Calculated properties

* Mn2P2S3Se3 (R3): HSE06 calculated E_g 2.58 eV
* carborundum (P-6m2): LDA calculated E_g 0.56 eV; vs experimental value: SiC (8-layer polytype, P63mc): band gap 2.8 eV (optical)
* HfSi2O6 (C222): HSE06@PBE calculated E_g 6.62 eV
* monoclinic barium bismuth oxide (C2/m), (100)-plane biaxial strain: +3%, cell clamped out of plane: PBEsol (remark: doubtful: the gap is so narrow that the bands may be crossed or inverted) calculated E_g 0.02 eV
* Sr2ZrTiO6 (Amm2): HSEsol calculated E_g 4.29 eV
* CdZn5O6 (P3m1), -1.5% biaxial strain in the (0001) plane: HSE06@PBE calculated E_g 1.69 eV
* Hf5Nb3 (Pm), at a pressure of 15 GPa: LDA calculated E_g 0.00 eV
* InAlPBi (R3m), -3% equibiaxial strain in (0001): PBE calculated E_g 0.00 eV